Formula & Space group & Case & Functional & Remark & Result & observed \\
\hline
PbSnF$_{2}$Br$_{2}$ & P4mm, tetragonal & in the PbSnF$_{2}$Cl$_{2}$ lattice & r²SCAN & - & average nearest-neighbor distance 2.672 Å; mean distance d$_{avg}$ of the 13 nearest atoms from the Br site 3.313 Å & - \\
Al$_{2}$WMo & C2/m, monoclinic & - & rev-vdW-DF2 & - & D(E) averaged from about 0.2 eV below to about 0.2 eV above E$_{F}$ 0.519 states/eV per atom; avg. Fermi velocity v$_{F}$ 6.473 10⁵ m/s & - \\
Sn$_{2}$Pb$_{3}$Si$_{3}$ & Pm, monoclinic & - & r²SCAN & - & mean distance d$_{avg}$ of the 4 nearest atoms from the Pb site 2.861 Å & - \\
HfSnS4 & I-4 & - & MACE-MPA-0 (machine-learned potential) & - & ΔE$_{f}$ -0.76 eV per atom & - \\
Ba2ZrTiO6 & P4/mmm & -0.8% uniaxial strain along [110] & rigid-ion Morse (force field) & - & V/N 13.8 Å^3/atom & - \\
CoAg & R$\bar{3}$m, rhombohedral & - & PBE & - & ΔE$_{f}$ 0.45 eV per atom & - \\
W$_{4}$VN$_{5}$ & I4/m, tetragonal & at p = 4.5 GPa & r²SCAN & - & DOS spin polarization near E$_{F}$ 55.03 % & - \\
TaNbC$_{2}$ & Imm2, orthorhombic & - & PBE & - & density ρ 10.65 g/cm^3; average nearest-neighbor distance 2.274 Å; cell parameter a 3.053 Å; lattice constant b 5.752 Å; lattice constant c 5.290 Å; mean distance d$_{avg}$ of the 6 nearest atoms from the C site 2.275 Å & - \\
WMoSe$_{4}$ & Pmma, orthorhombic & under biaxial strain of +3% in the (100) plane & GW (G₀W₀@PBEsol) & - & calculated energy gap 1.06 eV & Mo0.5W0.5Se2 (monolayer, P63/mmc): optical gap = 1.65 eV (monolayer, 12 K, photoluminescence) \\
α-Ti & - & - & r²SCAN+D3(BJ)-ATM & - & calculated energy gap 0.00 eV & band gap = 0 eV (a metal, no gap) \\
InAlAsSb & Ima2, orthorhombic & Cm ordering & PBEsol & - & ΔE$_{f}$ -0.16 eV per atom & - \\
Au2CuInSn4 & P2/m & +0.75% uniaxial strain along [100] & optB86b-vdW & - & D(E) averaged from about 0.2 eV below to about 0.2 eV above E$_{F}$ 0.429 states/eV per atom & - \\
PtAu$_{2}$CoSi$_{4}$ & Pm, monoclinic & - & PBEsol & - & ΔE$_{f}$ -0.31 eV per atom & - \\
SrSnS$_{2}$ & P2$_{1}$/c, monoclinic & - & HSE06@PBE & - & calculated energy gap 1.68 eV & - \\
Ge$_{2}$HfSiN$_{4}$O$_{2}$ & P1, triclinic & - & GLLB-SC & - & average electron effective mass 0.44 m₀ & - \\
InAuO & P4/mmm, tetragonal & - & PBEsol & - & D(E) averaged from about 0.2 eV below to about 0.2 eV above E$_{F}$ 0.347 states/eV per atom; avg. Fermi velocity v$_{F}$ 6.089 10⁵ m/s & - \\
LiInTe$_{2}$ & I4/mcm, tetragonal & - & PBE & - & ΔE$_{f}$ -0.49 eV per atom & - \\
Ta2V2Se3STe4 & - & sheet & PBE & - & D(E) averaged from about 0.2 eV below to about 0.2 eV above E$_{F}$ 0.421 states/eV per atom; DOS spin polarization near E$_{F}$ -8.48 %; maximum spin magnetic moment on a single atom 1.236 μB & - \\
MgSnAs$_{2}$ & R3m, rhombohedral & +1.5% strain applied along the [0001] axis & LDA & - & calculated energy gap 0.00 eV & - \\
Be$_{2}$InN$_{2}$Cl & P$\bar{6}$m2, hexagonal & in the Be$_{2}$YN$_{2}$Cl lattice & HSE06@PBE & - & calculated minimum direct band gap 2.062 eV & - \\
MoSn$_{2}$ & P6$_{2}$22, hexagonal & under biaxial strain of +0.8% in the (0001) plane & SevenNet-l3i5 (machine-learned potential) & doubtful: it relaxed to a cell whose proportions differ from the given one's by over 8% & V/N 20.3 Å^3/atom & - \\
wurtzite GaN & - & - & PBEsol & without LO-TO splitting & highest Γ-point phonon frequency 677 cm⁻¹ & highest zone-centre phonon = 692 cm⁻¹ (300 K, inelastic x-ray scattering) \\
Pt$_{6}$GeSi$_{2}$ & P$\bar{6}$, hexagonal & - & PBE & - & D(E) averaged from about 0.2 eV below to about 0.2 eV above E$_{F}$ 0.203 states/eV per atom & - \\
Ca$_{3}$CoNb$_{2}$O$_{9}$ & P1, triclinic & - & r²SCAN & - & maximum spin magnetic moment on a single atom 2.680 μB & - \\